Computed values

AlI2Cl5 in Pmn21 by hybrid DFT (HSE06) → theoretical smallest valence-to-conduction band separation at the same k-point 2.64 eV, theoretical band gap with SOC 2.42 eV
K2TiF6 in P-3m1 by G0W0@r²SCAN → onset of fast impact ionization (II) by conduction electrons in one-shot GW 12.52 eV, theoretical G₀W₀ QP energy gap taken as input to the ionization rates 9.39 eV, hot-electron lifetime 15 eV above the conduction band edge (G0W0) 7.43 fs
RbLuO₂ in R3̄m, #166 by hybrid DFT (HSE06) → theoretical band-gap energy 5.0 eV
Zn₂TaN₃ in Cmc2₁, #36 by hybrid DFT (HSE06) → theoretical band-gap energy 0.1 eV [experimental value: Zn2TaN3 (alloy, P63mc): band gap 2.4 eV (film, UV-Vis absorption)]
chalcopyrite silver thiogallate in I4̄2d, #122 by PBEsol, with HSE06's band energies → weighted electron mobility μ(m*_DOS/me)^(3/2) 41 cm²/(V s), μe ∥ c in a uniaxial crystal 500 cm²/(V s)
Ni4Si in I4/m by phonons alone in r²SCAN, at 300 K → electron MFP at 300 K (r²SCAN, incl. SOC correction if any) 8.7 nm, phonon-limited electrical resistivity at 300 K (r2SCAN, including any spin-orbit correction) 10.28 μΩ·cm
Zn2PI in Pna21 by DFT (r2SCAN) → crystallographic density Dx 4.63 g/cm³, energy above the lowest-energy combination of other phases -12 meV/atom, atomization energy per atom 2.35 eV per atom
cadmium tin phosphide chalcopyrite by HSE06, on the structure from r²SCAN, of the electrons alone, at long wavelengths → HSE06 birefringence 0.039, refractive index n (HSE06) 3.120 [experimental value: refractive index 3.1 (chalcopyrite, at 1600 nm)]